MACE-MPA-0 (machine-learned potential) run on hexagonal Ba2Au2SnAs (space group P-6m2) (remark: without LO-TO splitting) finished: top zone-centre optical mode = 141 cm^-1
DFT-PBEsol run on Fr3Bi, (110)-oriented slab, ~10 Å thick, outermost Fr replaced by Na finished: work function = 2.86 eV
OFR2 run on monoclinic MgWO4 (space group C2/c), 2D sheet, 1-layer-thick film finished: VBM depth below vacuum = 8.16 eV
DFT (r2SCAN) run on tetragonal Ca2Zn3Ga4Al (space group P-4m2), Cd atom occupying an Al lattice site (Cd_{Al}), 1 of 4 replaced finished: lattice constant a = 4.132 angstrom, average nearest-neighbor distance at the 8-coordinate dopant site = 2.802 angstrom, relative change in mean atomic volume = 1.068 %
hybrid DFT (HSE06) run on monoclinic ScMoO4F (space group C2/m), (110) surface, d_slab = 10.5 Å finished: mean nearest-neighbor separation = 1.795 angstrom, slab thickness d between the centres of the outermost atoms = 11.92 angstrom, minimum interatomic distance = 1.683 angstrom
hybrid DFT (HSE06) run on trigonal MoZnInF6 (space group P312) finished: calculated largest gap near EF = 3.765 eV, calculated highest occupied to lowest unoccupied eigenvalue gap = 3.765 eV, maximum local spin moment = 2.615 Bohr magnetons
N12 run on delta-Sb2Te, Fe atom occupying a Sb lattice site (Fe_{Sb}) (site 2 of 3), 1 of 24 replaced (remark: doubtful: it includes the strain energy of another functional's geometry) finished: substitution energy E_sub = 1.06 eV
DFT-PBEsol run on trigonal Sc3AgAu2Al3 (space group P31c) finished: volume per atom = 18.1 Å^3/atom
MS-B86bl run on tetragonal Zr4RhCo (space group I422), Hf atom occupying a Zr lattice site (Hf_{Zr}), 1 of 16 replaced finished: density of states within about 0.4 eV of the Fermi energy = 1.154 states/eV per atom
PBEsol+DMFT run on orthorhombic CrGaS3 (space group Cmc2_1) finished: calculated bandgap energy = 1.48 eV
DFT (LDA) run on rhombohedral HfSe2 (space group R-3m), 2D sheet, 2-layer finished: conduction band minimum below the vacuum level = 5.38 eV
LAK run on hexagonal Ta2N (space group P-31m), neutral interstitial H (H_{i}), supercell size: 27 atoms, chemical potential limit: N-rich (remark: doubtful: it includes the strain energy of another functional's geometry) finished: E_form = 0.47 eV
PET-MAD-S 1.6 (machine-learned potential) run on tetragonal Pt4Pd4Bi (space group I4/mmm) (remark: without LO-TO splitting) finished: top zone-centre optical mode = 174 cm^-1
DFT-PBEsol run on tetragonal ErFe2B2 (space group I4/mmm) finished: volume per atom = 11.7 Å^3/atom; vs experiment: volume 11.60 Å³/atom (diffraction)
hybrid DFT (HSE06) run on B1 NdN, (110) surface, d_slab = 3.5 Å (remark: doubtful) finished: calculated bandgap energy = 1.16 eV
hybrid DFT (HSE06) run on tetragonal Pb2CdS2Se (space group I4/mmm), Ga atom occupying a Pb lattice site (Ga_{Pb}), 1 of 10 replaced finished: density of states within about 0.4 eV of the Fermi energy = 0.155 states/eV per atom
MACE-MPA-0 (machine-learned potential) run on trigonal In4Sn4Bi3Sb (space group P3m1) finished: formation energy referenced to the P3m1 phases of InSnSb and InSnBi = -1.626 meV/atom
DFT-PBEsol run on tetragonal BeAl2Te4 (space group I-4) finished: calculated largest gap near EF = 1.577 eV, calculated highest occupied to lowest unoccupied eigenvalue gap = 1.577 eV
PET-MAD-S 1.6 (machine-learned potential) run on rhombohedral Ag4Au5Cu6 (space group R3) finished: ΔEf = 0.12 eV per atom
DFT-PBEsol run on tetragonal NbW (space group P4/nmm), (001) surface, d_slab = 6.5 Å finished: calculated bandgap energy = 0.00 eV
hybrid DFT (HSE06) run on rhombohedral Cd8S7Se (space group R3m), neutral S self-interstitial (S_{i}), 48-site supercell finished: calculated largest gap near EF = 0.975 eV, calculated highest occupied to lowest unoccupied eigenvalue gap = 0.975 eV
r2SCAN+SOC run on hexagonal SrRh2 (space group P6_3/mmc), (10-10) surface, d_slab = 14.0 Å finished: work function = 2.54 eV
hybrid DFT (HSE06) run on HfPd2Cu (space group P4/mmm), (110) surface, 4.7 Å film (remark: doubtful) finished: work function = 4.02 eV
HSEsol+SOC run on rhombohedral ZrBr2 (space group R-3), (10-11) surface, d_slab = 14.5 Å finished: calculated lowest direct bandgap = 0.716 eV
hybrid DFT (HSE06) run on tetragonal MgTiGa2 (space group P4/mmm) finished: density of states within about 0.4 eV of the Fermi energy = 0.302 states/eV per atom
mBEEF run on orthorhombic Zn3In2Ge3N8 (space group Cmm2) finished: density of states within about 0.4 eV of the Fermi energy = 0.073 states/eV per atom
hybrid DFT (HSE06) run on PtGe2 (space group P21/c) finished: density of states within about 0.4 eV of the Fermi energy = 0.340 states/eV per atom
optB88-vdW run on trigonal Mo4SSe6Te (space group P3m1) finished: calculated largest gap near EF = 0.274 eV, calculated highest occupied to lowest unoccupied eigenvalue gap = 0.274 eV
HISS run on orthorhombic Mg5Sc6Al (space group Cmmm), Zn atom occupying a Mg lattice site (Zn_{Mg}) (next to 6 Mg and 8 Sc), 1 of 15 replaced finished: density of states within about 0.4 eV of the Fermi energy = 0.644 states/eV per atom
r2SCAN+rVV10 run on trigonal In3Ga5Se6S2 (space group P3m1), neutral missing Ga atom (v_{Ga}) (site 5 of 5), 48-atom supercell, referenced to the pure elements (remark: doubtful: it includes the strain energy of another functional's geometry) finished: E_form = 3.04 eV
hybrid DFT (HSE06) run on orthorhombic Al2NP (space group Pmn2_1), neutral interstitial O (O_{i}), 32-site supercell finished: calculated largest gap near EF = 1.020 eV, calculated highest occupied to lowest unoccupied eigenvalue gap = 1.020 eV
DFT (r2SCAN) run on MnSnNi6 (space group Fm-3m) finished: density of states within about 0.4 eV of the Fermi energy = 0.643 states/eV per atom, near-EF spin polarization = -31.43 %, modulus of rigidity (Hill average) = 85.52 GPa, Young's modulus (Voigt–Reuss–Hill average) = 221.6 GPa, maximum local spin moment = 3.746 Bohr magnetons, formation energy referenced to the Pm-3m phases of MnNi3 and SnNi3 = 38.44 meV/atom